First-principles data

Crystal & Symmetry & System & Method & Mean atomic volume [Å³ per atom] & experiment \\
\hline
LiF & Fm-3m & - & r²SCAN0 & 7.8 & volume = 8.17 Å³/atom (diffraction) \\
ordered Hg$_{0.8}$Cd$_{0.2}$Te & P3m1, #156 & - & r²SCAN+rVV10 & 34.8 & - \\
Ti$_3$Ru$_2$Ir$_3$Si$_2$O$_{20}$ & Cmm2, #35 & - & r²SCAN+U & 9.9 & - \\
ZrSn2O4 & P4/mmm & - & r²SCAN+rVV10 & 18.3 & - \\
Na$_3$AgPd$_2$Te$_4$ & Cm, #8 & - & DFT (r2SCAN) & 26.3 & - \\
LaYIn4 & Imm2 & - & DFT (r2SCAN) & 27.1 & - \\
Ba3O2(O2) & I4/mmm & - & DFT (r2SCAN) & 19.3 & - \\
ScWP$_2$ & P$\bar{1}$, #2 & - & r²SCAN+rVV10 & 16.7 & - \\
BiCu$_3$SnS$_4$ & P1, #1 & - & r²SCAN+rVV10 & 21.1 & - \\
La$_2$Re$_2$O$_7$ & Cmc2$_1$, #36 & - & hybrid DFT (HSE06) & 13.4 & - \\
SrAu$_4$S$_3$ & P2$_1$/m, #11 & - & DFT (r2SCAN) & 24.0 & - \\
ZnSbCl$_7$ & P2$_1$, #4 & - & r²SCAN+rVV10 & 26.0 & - \\
Na$_2$AlIO$_6$ & Fm$\bar{3}$m, #225 & - & r²SCAN+rVV10 & 10.4 & - \\
Ca$_3$TiO$_5$ & P6$_3$/mmc, #194 & - & DFT (r2SCAN) & 13.2 & - \\
VCuSi & P6$_3$/mmc, #194 & - & DFT (r2SCAN) & 12.8 & - \\
BPTeSe$_3$ & R3m, #160 & - & r²SCAN+rVV10 & 21.7 & - \\
ScSn$_2$Bi$_3$ & P4/nmm, #129 & - & r²SCAN+rVV10 & 28.8 & - \\
Cu$_3$SnO$_5$ & Cm, #8 & - & r²SCAN+rVV10 & 11.4 & - \\
Fe$_3$CoCuAl$_5$ & Pm, #6 & - & DFT (r2SCAN) & 12.3 & - \\
Mo$_2$CoNiPt$_3$ & Cm, #8 & - & DFT (r2SCAN) & 14.1 & - \\
PbBi2MgO8 & Imm2 & - & DFT (r2SCAN) & 13.1 & - \\
Mo$_3$B$_2$N$_6$ & Cmcm, #63 & spin-restricted & DFT (r2SCAN) & 9.4 & - \\
NiCo$_2$SnO$_6$ & C2/m, #12 & - & r²SCAN+U+rVV10 & 11.5 & - \\
Mg$_2$BN$_2$F & R$\bar{3}$m, #166 & - & r²SCAN+rVV10 & 13.0 & - \\
CaBi(PO$_4$)Cl$_2$ & P$\bar{1}$, #2 & - & r²SCAN+rVV10 & 18.0 & - \\
Cs$_3$Ag$_2$AuBi$_2$ & C2/m, #12 & - & HSEsol & 37.3 & - \\
NbV$_2$Se$_2$ & P$\bar{3}$, #147 & - & r²SCAN+rVV10 & 18.4 & - \\
chromium monocarbide & Fm$\bar{3}$m, #225 & spin-restricted & DFT (r2SCAN) & 8.3 & - \\
CaMnTiN3 & C2/c & - & DFT (r2SCAN) & 11.6 & - \\
Mg$_6$Mo$_2$O$_9$ & P$\bar{1}$, #2 & - & r²SCAN+U & 10.1 & - \\
NiGe2O5 & P-1 & - & r²SCAN+U & 10.4 & - \\
Ti$_3$Mo$_{18}$Re$_6$Se$_{32}$ & P1, #1 & - & DFT (r2SCAN) & 21.3 & - \\